DFT results

* KLaHf2O6 [P4/mmm]: r2SCAN B0 183 GPa
* ZrSe2 [Pca21]: GFN1-xTB (tight binding) B0 63 GPa
* LuAlN2 [P4/mmm]: PET-OMat-S (machine-learned potential) B0 192 GPa
* TaPV2O10 [No. 75]: SevenNet-l3i5 (machine-learned potential) B0 27 GPa
* MgZnHf2O6 [R3]: LDA B0 179 GPa
* InTe [No. 194]: r2SCAN+rVV10+SOC B0 23 GPa; vs experiment: InTe (I4/mcm): bulk modulus = 28.7 GPa (high-pressure diffraction)
* NbN [No. 109]: LDA B0 355 GPa; vs experiment: NbN (hexagonal epsilon-NbN, P63/mmc): bulk modulus = 373.3 GPa (ceramic, 300 K, ultrasonic interferometry)
* LaLuAl2O6 [No. 164]: MACE-MPA-0+D3(BJ) (machine-learned potential) B0 158 GPa
* W4GaTe8 [F-43m]: PET-MAD-S 1.6 (machine-learned potential) B0 76 GPa
* LaSnPb2 [No. 123]: PBE B0 50 GPa
* GaTaO4 [No. 5]: MACE-MPA-0 (machine-learned potential) B0 42 GPa
* CdSnN2 [P-4m2]: PBE+D3 B0 111 GPa
* MgB2TiO6 [No. 148]: MACE-MPA-0 (machine-learned potential) B0 148 GPa
* Ru2PtCoAl2 [No. 99]: SevenNet-0 (machine-learned potential) B0 198 GPa
* Sc2TiNbAg4 [No. 25]: PET-OMat-S (machine-learned potential) B0 94 GPa
* BaPbHf2O6 [P4/mmm]: PBEsol B0 173 GPa